## scandium zirconium nitride (ScZr₃N₅) (Pbam)
r2SCAN meta-GGA results
V/N: 12.3 Å³ per atom

## niobium oxide (Nb₇O₈) (Cmmm)
r2SCAN meta-GGA results
ΔHf: -2.33 eV/atom

## lanthanum thorium chromium silicide (LaTh₃Cr₈Si₈) (P4/mmm)
r2SCAN meta-GGA results
density: 6.77 g/cm³
E_compound − E_competing phases: -8 meV/atom
E_coh: 4.92 eV/atom
density of states at the Fermi level: 0.21 per eV per atom

## strontium zirconium oxide (Sr₃ZrO₅) (P-1)
r2SCAN meta-GGA results
V/N: 16.1 Å³ per atom

## CoAlB4 (Pbam)
r2SCAN meta-GGA results
compression modulus: 209 GPa

## ruthenium vanadium oxide (RuVO₅) (Pmm2)
r2SCAN+rVV10 results
density: 4.56 g/cm³
E_coh: 5.37 eV/atom

## manganese aluminum germanide (Mn₂AlGe) (P4/mmm)
r2SCAN meta-GGA results
density: 5.98 g/cm³
E_compound − E_competing phases: 80 meV/atom
E_coh: 3.64 eV/atom
density of states at the Fermi level: 0.55 per eV per atom

## SrZr3CS5 (P-1)
r2SCAN meta-GGA results
V/N: 22.0 Å³ per atom

## Ga2ZrO3 (P21/c)
r2SCAN meta-GGA results
density: 5.57 g/cm³
E_compound − E_competing phases: 49 meV/atom
E_coh: 5.73 eV/atom
density of states at the Fermi level: 0.05 per eV per atom

## Cr2Se2S (P-1)
r2SCAN+rVV10 results
compression modulus: 69 GPa

## tungsten boride (WB₆) (P-1)
r2SCAN meta-GGA results
density: 7.05 g/cm³
E_compound − E_competing phases: 80 meV/atom
E_coh: 6.54 eV/atom
density of states at the Fermi level: 0.07 per eV per atom

## strontium tin carbide (Sr₂SnC₃) (P2₁/m)
r2SCAN+rVV10 results
net magnetic moment μ: 0.00 Bohr magnetons per atom

## scandium boride (Sc₃B₄) (Immm)
r2SCAN meta-GGA results
net magnetic moment μ: 0.12 Bohr magnetons per atom

## intermetallic HfZrPd₆ (R-3m)
the RPA on formation and cohesion (on r2SCAN's orbitals) results
remark: from hcp Zr
ΔEf^RPA: -0.88 eV/atom

## Sb₂B₃N₃TeI (R32)
r2SCAN+rVV10 results
ΔHf: -0.89 eV/atom

## vanadium arsenide (Cmcm)
r2SCAN meta-GGA results
largest site-resolved magnetic moment: 1.56 μ_B
saturation magnetic polarisation Js: 0.00 T
modulus of the electron spin polarization P(EF): 0.00 %

## Li2AgVO4 (Pmn21), (110) surface
r2SCAN meta-GGA results
surface energy γ: 0.49 J/m²

## iridium silicide (Ir₂Si₃) (P-3m1)
r2SCAN meta-GGA results
density: 10.74 g/cm³
E_coh: 6.10 eV/atom
density of states at the Fermi level: 0.176 per eV per atom

## NaFeCr4S8 (Cm), (001) surface
r2SCAN meta-GGA results
remark: may be polar
surface energy γ: 0.41 J/m²

## TcOsHf₄Ba₅KO₁₈ (P2/m)
r2SCAN meta-GGA results
V/N: 13.9 Å³ per atom

## bismuth nickel titanium oxide (BiNi₂TiO₆) (Pnma)
r2SCAN+U+rVV10 results
largest site-resolved magnetic moment: 1.69 μ_B
saturation magnetic polarisation Js: 0.00 T
E(lowest non-FM order) − E(FM): -2 meV per magnetic atom

## NiAuTe (I4/mmm)
r2SCAN+rVV10 results
ΔHf: 0.08 eV/atom

## MgB₁₂H₉ (C2)
r2SCAN meta-GGA results
density: 1.04 g/cm³
E_coh: 4.66 eV/atom

## monoclinic copper germanium sulfide (Cc)
HSE06 hybrid DFT results
theoretical minimum vertical gap between the valence and conduction bands: 1.20 eV
theoretical band gap including spin-orbit coupling: 1.19 eV
experiment: band gap = 1.59 eV (exciton photoluminescence), band gap = 1.65 eV (powder, 295 K, quantum-efficiency edge)